First-principles data

We ran MACE-MPA-0 (machine-learned potential) on BiSnNiAu (space group #156) and found that its G$_{H}$ is 28.32 GPa, its E$_{VRH}$ is 76.27 GPa, its elastic tensor component C$_{11}$ is 119.6 GPa, its elastic tensor component C$_{12}$ is 69.63 GPa, its elastic tensor component C$_{13}$ is 59.08 GPa and its elastic tensor component C$_{33}$ is 130.4 GPa.

When Sn$_{2}$NiCu$_{5}$ (space group #25) is calculated with SevenNet-0 (machine-learned potential), the G$_{H}$ is 22.87 GPa, the E$_{VRH}$ is 64.55 GPa, the Poisson's ratio from the Hill-averaged bulk and shear moduli is 0.411, the isotropic aggregate V$_{P}$ is 4.096 km/s, the polycrystalline transverse sound velocity is 1.589 km/s and the Θ$_{D}$ (elastic) is 222.2 K.

We ran PET-OMat-S (machine-learned potential) on Al$_{8}$EuSr (space group #65) and found that its G$_{H}$ is 25.19 GPa and its E$_{VRH}$ is 65.74 GPa.

When PtFe$_{3}$Na$_{3}$O$_{8}$ (space group #166) is calculated with PET-OMat-S (machine-learned potential) (remark: not the ground state), the G$_{H}$ is 53.64 GPa, the E$_{VRH}$ is 135.4 GPa, the elastic tensor component C$_{11}$ is 220.7 GPa, the elastic tensor component C$_{12}$ is 71.01 GPa, the elastic tensor component C$_{13}$ is 42.59 GPa and the elastic tensor component C$_{33}$ is 133.8 GPa.

We ran PBE+rVV10L on greenockite (CdS) and found that its G$_{H}$ is 16.04 GPa, its E$_{VRH}$ is 44.00 GPa, its elastic tensor component C$_{11}$ is 79.88 GPa, its elastic tensor component C$_{12}$ is 49.21 GPa and its elastic tensor component C$_{13}$ is 41.84 GPa. In the lab, it shows a shear modulus of 15 GPa (hexagonal, polycrystal, 293 K), a Young's modulus of 42 GPa, a C11 of 86.5 GPa, a C12 of 50.4 GPa (greenockite, single crystal, 298 K, constant electric field) and a C13 of 46.2 GPa (hexagonal, single crystal).

When Nb$_{5}$MoN$_{6}$ (space group #187) is calculated with PET-OMat-S (machine-learned potential), the G$_{H}$ is 169.2 GPa, the E$_{VRH}$ is 431.6 GPa, the elastic tensor component C$_{11}$ is 531.0 GPa, the elastic tensor component C$_{12}$ is 229.3 GPa, the elastic tensor component C$_{13}$ is 193.1 GPa and the elastic tensor component C$_{33}$ is 595.4 GPa.

We ran PET-OMat-S+D3(BJ) (machine-learned potential) on InGaSe2 (space group R3m) and found that its G$_{H}$ is 17.41 GPa, its E$_{VRH}$ is 43.84 GPa, its elastic tensor component C$_{11}$ is 74.04 GPa, its elastic tensor component C$_{12}$ is 23.10 GPa, its elastic tensor component C$_{13}$ is 11.50 GPa and its elastic tensor component C$_{33}$ is 44.47 GPa.

When Cu2O (space group Pn-3m) is calculated with r2SCAN+rVV10, the G$_{H}$ is 3.64 GPa, the E$_{VRH}$ is 10.81 GPa, the elastic tensor component C$_{11}$ is 137.6 GPa, the elastic tensor component C$_{12}$ is 125.5 GPa and the elastic tensor component C$_{44}$ is 2.54 GPa. When Cu2O (Pn-3m) is measured, the shear modulus is 10.3 GPa (Cu2O type, 293 K, Hill average from single-crystal elastic constants, ultrasonic pulse), the Young's modulus is 30.12 GPa (cuprite, 293 K), the C11 is 121 GPa, the C12 is 105 GPa (cuprite, simple cubic, quoted earlier experiment) and the C44 is 13.6 GPa (cuprite, 293 K).

We ran PET-OMat-S (machine-learned potential) on AlMo$_{2}$ (space group #139) and found that its G$_{H}$ is 75.26 GPa, its E$_{VRH}$ is 198.0 GPa, its elastic tensor component C$_{11}$ is 276.1 GPa, its elastic tensor component C$_{12}$ is 129.2 GPa, its elastic tensor component C$_{13}$ is 145.7 GPa and its elastic tensor component C$_{33}$ is 222.2 GPa.

When 4H-Si (space group #194) is calculated with PET-OMAD-S (machine-learned potential), the G$_{H}$ is 49.64 GPa, the E$_{VRH}$ is 125.2 GPa, the elastic tensor component C$_{11}$ is 157.2 GPa, the elastic tensor component C$_{12}$ is 58.28 GPa, the elastic tensor component C$_{13}$ is 43.82 GPa and the elastic tensor component C$_{33}$ is 179.3 GPa. In experiments on Si (Fd-3m), the shear modulus is 64.5 GPa and the Young's modulus is 170 GPa (single crystal, bulk value).

We ran PET-OMAD-S (machine-learned potential) on Ga$_{7}$BP$_{8}$ (space group #6) and found that its G$_{H}$ is 53.07 GPa, its E$_{VRH}$ is 132.3 GPa, its Poisson's ratio from the Hill-averaged bulk and shear moduli is 0.246, its Vickers hardness (empirical model) is 8.014 GPa, its isotropic aggregate V$_{P}$ is 6.182 km/s and its polycrystalline transverse sound velocity is 3.588 km/s.

When ZnGeN$_{2}$ (space group #160) (lattice parameters set to ZnSiN$_{2}$ values) is calculated with PET-MAD-S 1.6 (machine-learned potential), the G$_{H}$ is 92.50 GPa, the E$_{VRH}$ is 247.3 GPa, the elastic tensor component C$_{11}$ is 413.7 GPa, the elastic tensor component C$_{12}$ is 191.1 GPa, the elastic tensor component C$_{13}$ is 151.5 GPa and the elastic tensor component C$_{33}$ is 457.3 GPa.